Calculated properties

SnGeSi2O8 (space group #71), substitutional Al impurity at the Si site, 16.7% Al doping / PBEsol / a 5.781 Å / b lattice parameter 6.191 Å / c 6.318 Å / average nearest-neighbor distance at the 6-coordinate dopant site 1.908 Å / relative change in mean atomic volume 1.241 %
ZrVCN (space group #156), substitutional P impurity at the N site, 11.1% P doping / PBE / a 3.044 Å / c 5.605 Å / average nearest-neighbor distance at the 7-coordinate dopant site 2.399 Å / relative change in mean atomic volume 3.002 %
MgKP (space group #129) / PBEsol / a 4.418 Å / c 7.512 Å [experiment: a = 4.446, c = 7.544 Å]
GeSi2N4 (space group Pm) / PBEsol / a 7.740 Å / b lattice parameter 2.966 Å / c 7.768 Å / ρ 3.962 g cm⁻³ / average nearest-neighbor distance 1.749 Å / angle between the a and c axes of the conventional cell 119.7 degrees
Ge7Si5 (space group #1), substitutional Bi impurity at the Ge site (next to 3 Ge and 1 Si), 1 of 21 replaced / r2SCAN / a 5.601 Å / b lattice parameter 6.854 Å / c 7.936 Å / average nearest-neighbor distance at the 4-coordinate dopant site 2.697 Å / relative change in mean atomic volume 1.925 %
dinickel boride (Ni2B) (space group #140), substitutional Ga impurity at the B site, 12.5% Ga doping / r2SCAN / a 5.023 Å / c 4.271 Å / average nearest-neighbor distance at the 10-coordinate dopant site 2.288 Å / relative change in mean atomic volume 5.250 %
Ga3PAs2 (space group #156), substitutional Se impurity at the P site, +0.5% (0001) biaxial strain ({111} of the parent cubic lattice), 1 out of 4 replaced / PBE / a 4.025 Å / c 9.887 Å / average nearest-neighbor distance at the 4-coordinate dopant site 2.596 Å / relative change in mean atomic volume 1.072 %
CdZn2S2Se (space group F222) / PBE / a 5.680 Å / b lattice parameter 5.684 Å / c 17.24 Å / ρ 4.610 g cm⁻³ / average nearest-neighbor distance 2.429 Å / avg. distance from Cd to its 4 NNs 2.555 Å